With HSE06@PBE, we obtain for ordered W₀.₇₅Mo₀.₂₅Se₂ [P6̄m2, No. 187] (+3% [112̄0] uniaxial strain, lateral dimensions fixed) (remark: doubtful: the k-points may have missed a band edge, or a crossing of bands) a calculated band gap of 1.3 eV.

As measured, SnSeS (alloy, P-3m1) has a band gap of 1.59 eV (nanostructure, diffuse reflectance). With GW (G₀W₀@PBE), we obtain for SnSeS [P1, No. 1] ((001) plane strained biaxially by +1%) a calculated band gap of 1.1 eV.

With GW (G₀W₀@LDA), we obtain for ordered AlAs₀.₅Sb₀.₅ [P3m1, No. 156] a calculated band gap of 0.7 eV.

In the lab, unstrained Al2O3 (alpha (corundum), R-3c) shows an optical gap of 8.7 eV (optical absorption). With r2SCAN+rVV10, we obtain for Al2O3 [R-3] (+4.5% shear strain between [1-100] and [0001]) a calculated band gap of 6.6 eV.